Calculated properties

Mn2CrCu3O6 in C2/m, #12; PBE+U; net magnetic moment μ 0.9 μ_B/atom
AlSc3N4 in Pmmm, #47; MACE-MPA-0 (machine-learned potential); average volume per atom 11 Å³/atom
MgSiO3 in Imm2; HSE06 hybrid DFT; theoretical Eg (direct) 6.613 eV; vs experiment: MgSiO3 (enstatite, Pbca): band gap = 8.8 eV (300 K, normal-incidence specular reflectance)
PdCoSi2 in P21, #4; DFT (PBEsol); average volume per atom 12 Å³/atom
AlGa2N3 in Imm2; DFT (PBEsol); volumetric mass density 5.215 g/cm³; average nearest-neighbor distance ⟨dNN⟩ 1.909 Å
Zn2SSe in P-4m2, #115, (100)-plane biaxial strain: +3%, cell clamped out of plane; PBE0@PBE; theoretical Eg (direct) 3.095 eV
Pb6Ge5Sn in P3m1; MACE-MPA-0 (machine-learned potential) (remark: doubtful: it relaxed to a cell whose proportions differ from the given one's by over 8%; without LO-TO splitting); ω_max(Γ) 238 cm⁻¹
Ga4TeSe3 in P3m1, #156, uniaxial ε_[0001] = +1%, ε⊥ = 0; DFT (PBEsol); me* 0.08 m0
AlYIn2N4 in Cm, #8; DFT (PBE); heat of formation -0.6 eV per atom
MoTiCN in R3m, #160; PET-OMat-S (machine-learned potential); average volume per atom 10 Å³/atom
MoCrO6, two-dimensional crystal; DFT (PBE) (remark: doubtful); average nearest-neighbor distance ⟨dNN⟩ 1.708 Å; separation of the outermost nuclei along the surface normal 5.485 Å; lattice parameter a 3.646 Å; cell length b 5.061 Å; average Cr-site bond length (5 nearest neighbors) 1.802 Å
HfMgSi2O7 in C2, #5; DFT (PBEsol); mh* (harmonic average over directions) 2.342 m0
AuSbAsI in P3m1, #156, pressure: 2 GPa; DFT-LDA; DOS near EF (about ±0.4 eV) 0.463 states/eV per atom
Al3InP4 in P-43m, +0.5% uniaxial strain along [001]; PBE+D3(BJ); strain-induced change in total energy 0.131 meV atom⁻¹; uniaxial normal stress (compression negative) 0.383 GPa
wurtzite MgO, -3% biaxial strain parallel to (11-20); rigid-ion Morse (force field); average volume per atom 12 Å³/atom; vs experiment: unstrained MgO (Fm-3m): volume = 9.31 Å³/atom (296 K, diffraction)
4H-ZnS; DFT-LDA; mh* (harmonic average over directions) 0.399 m0; vs experiment: ZnS (phase not stated): hole mass = 0.57 m_e (average weighted mass)